Calculated properties

When Sn5S6Se4 in Cm is calculated with DD-r2SCANH, the computed widest DOS gap near the Fermi level E$_F$ is 1.763 eV and the computed HOMO-LUMO energy gap ΔE$_{HL}$ is 1.763 eV. Experimentally, SnS1.2Se0.8 (alloy, P-3m1) has an optical gap of 1.71 eV (300 K, piezoreflectance).
We ran r2SCAN meta-GGA on Cs$_6$Li$_9$S$_2$Br$_{13}$ in P1, triclinic (intermediate pair) and found that its computed widest DOS gap near the Fermi level E$_F$ is 2.760 eV and its computed HOMO-LUMO energy gap ΔE$_{HL}$ is 2.760 eV.